Simulation summary

Crystal  Space group  System  Method  Remark  Result  expt.
orthorhombic CdHgSeTe  Pmm2, orthorhombic  -  PBE  doubtful  shear modulus (Hill average) 12.84 GPa; Young's modulus (Hill average) 34.68 GPa; Poisson's ratio (Hill average) 0.350; longitudinal speed of sound in a polycrystal 2.938 km/s; transverse speed of sound in a polycrystal 1.410 km/s; elastic Debye temperature 146.6 K  -
cotunnite-type calcium hydride  -  -  HSE06@PBE  -  calculated band gap 4.2 eV  -
tetragonal Sr2TiSnO6  P4/mmm, tetragonal  strained +3.38% in shear between [001] and [100]  TPSS  doubtful  mean electron mass 1.83 electron masses  -
rhombohedral Li7SbO6  R3, rhombohedral  -  PBE0@PBE  -  calculated band gap 6.3 eV  -
orthorhombic GeSb2Se2Te2  Imm2, orthorhombic  -  SevenNet-l3i5 (machine-learned potential)  -  volume 30 Å³ per atom  -
In2PAs  R-3m  -  GFN1-xTB (tight binding)  -  lowest optical phonon at the zone centre (negative if imaginary) 130.1 cm⁻¹  -
tetragonal Ti4Cu5Ni  P4/mmm, tetragonal  -  PBE  doubtful: it includes the strain energy of another functional's geometry  energy of formation 0.0 eV per atom  -
InAl3As4  P-43m  +0.75% uniaxial strain along [001]  RPBE  -  calculated band gap 1.2 eV  -
Ti2CSn MAX phase  P63/mmc  +1.6% biaxial strain in the (0001) plane, other dimensions held  PBE  -  density of states within about 0.2 eV of the Fermi level 0.468 states/eV per atom  -
cubic CsPbCl3  Pm-3m  -  LAK  -  calculated band gap 2.6 eV  -
delta′-dititanium nitride  -  (100)-plane biaxial strain: -0.5%  GFN1-xTB (tight binding)  -  volume 12 Å³ per atom  unstrained Ti2N (I41/amd): volume = 12.58 Å³/atom (diffraction)
cementite-type Cr3C  -  -  LAK  -  density of states within about 0.4 eV of the Fermi level 0.731 states/eV per atom  -